First-principles data

Formula; Symmetry; System; Theory; Computed Eg [eV]; expt.
tetragonal monostrontium ruthenate; I4/mcm, tetragonal; +1% [110] uniaxial strain; PW91; 0.00; unstrained SrRuO3 (Pnma): band gap = 0 eV (a metal, no gap)
ScB2N3; Fmm2; on the lattice of AlB2N3; vdW-DF-cx; 1.62; -
Ga2PSb; R3m, rhombohedral; -; r2SCAN; 0.00; -
delafossite LaCuO2; R-3m, rhombohedral; biaxial ε∥ = -1.5%, (0001) plane; PBEsol+U; 3.11; -
Al2AsP; P-4m2, tetragonal; -0.5% [110] uniaxial strain; r2SCAN; 1.57; -
Pb2ZrTaO6; P4/mmm, tetragonal; -; AM05; 0.00; -
Ba2SrTi3O9; Cmmm, orthorhombic; -; PBE; 1.83; -
KNbS3; R3m; -; HSE06@PBE; 1.53; -
LaYAl2O6; R32; -; HSE06@PBE; 6.68; -
Hf2S2SeTe; P3m1, trigonal; -; rev-vdW-DF2; 0.00; -
CdZn3S4; P3m1, trigonal; strained +2.25% in shear between [0001] and [11-20]; revPBE+D3(BJ); 1.62; Cd0.25Zn0.75S (alloy, P63mc): band gap = 3.2 eV (film, optical absorption)
InGaAl2O6; Cm, monoclinic; -; PBE0@PBE; 5.21; -
BaSrBi; I4/mmm, tetragonal; biaxial ε∥ = +2%, (001) plane; PBE; 0.00; -
Ge2PbC3; P3m1, trigonal; -1.5% [0001] uniaxial strain; TPSS; 0.00; -
wolframite-type scandium orthotantalate; P2/c, monoclinic; under 5 GPa; mBJ; 5.22; -
CoCu2Sn; P4/mmm, tetragonal; -; revTPSS; 0.00; -
Mo4SSe7; Pm, monoclinic; +2.4% [100] uniaxial strain, lateral dimensions fixed; HSE06@PBE; 1.12; -
β-LiAsSe2; -; -; LDA; 0.63; optical gap = 1.06 eV (at an unstated temperature)
ellisite (Tl3AsS3); -; -; HSE06; 1.68; -
rocksalt titanium mononitride; -; +1% [110] uniaxial strain, lateral dimensions fixed; PBE; 0.00; unstrained TiN (rock-salt (B1), Fm-3m): band gap = 0 eV (a metal, no gap)
NbRuO4; Cmmm, orthorhombic; biaxial ε∥ = -1%, (010) plane; PBE; 0.00; -
Li2TaNbSe6; R-3, rhombohedral; -; PBEsol; 0.00; -
WMo3S8; P-6m2, hexagonal; -; rev-vdW-DF2; 0.85; -
KSr2AsI2; P-6m2, hexagonal; -; GW (G0W0@LDA); 1.59; -